Computed values

strontium zirconium oxide in #74 by SevenNet-l3i5 (machine-learned potential) -> formation energy from the elements -3.24 eV per atom; vs expt.: SrZrO3 (Pnma): formation enthalpy -1767.3 kJ/mol (298 K)
γ-trisilicon tetranitride in #227 by vdW-DF -> formation energy from the elements -0.99 eV per atom; vs expt.: formation enthalpy -776 kJ/mol, or -1.149 eV/atom (powder, oxide melt drop solution calorimetry)
MgHf2O5 in Cmcm by TPSS (remark: doubtful: it includes the strain energy of another functional's geometry) -> formation energy from the elements -3.38 eV per atom
Ba3Sn2RuO9 in P-3m1 by r2SCAN (remark: doubtful: it includes the strain energy of another functional's geometry) -> formation energy from the elements -2.30 eV per atom
BiGa2InO6 in #148, R-3 order with 100% unlike pairs by PBE+D3 -> formation energy from the elements -1.56 eV per atom
Mg5O6Zn in #65 by PBE+D4 -> formation energy from the elements -2.45 eV per atom
C3Ge5 in #156 by PBE (remark: doubtful: it includes the strain energy of another functional's geometry) -> formation energy from the elements 0.49 eV per atom
γ-lithium orthothiophosphate by PBEsol -> formation energy from the elements -0.96 eV per atom
Cl2Fe3Na2P2 in #15 by PBEsol -> formation energy from the elements -0.35 eV per atom
Sn3Zr3P5N3 in P-6 by MACE-MPA-0 (machine-learned potential) -> formation energy from the elements -0.23 eV per atom
InPdSn2 in #164 by PBEsol -> formation energy from the elements -0.31 eV per atom
GaInO3 in Cm by PBE -> formation energy from the elements -1.59 eV per atom